{"formula": "rhombohedral C1 Rh2 W2", "sg": "R-3m", "case": "-2.25% biaxial strain parallel to (0001)", "xc": "PET-OMAD-S (machine-learned potential)", "average volume per atom [Å3/atom]": 12.4}
{"formula": "zinc-blende InN", "xc": "DFT (LDA)", "average volume per atom [Å3/atom]": 15.0, "experiment": "InN (P63mc): volume 15.39 Å³/atom (diffraction)"}
{"formula": "Sr2ZrSnO6", "sg": "I4/m", "xc": "MACE-MPA-0 (machine-learned potential)", "average volume per atom [Å3/atom]": 14.0}
{"formula": "cubic Ir2 La1", "sg": "Fd-3m", "case": "uniaxial strain ε = +1.2% along [110]", "xc": "DFT (PBE)", "average volume per atom [Å3/atom]": 19.4, "experiment": "unstrained Ir2 La1 (Fd-3m): volume 18.92 Å³/atom (diffraction)"}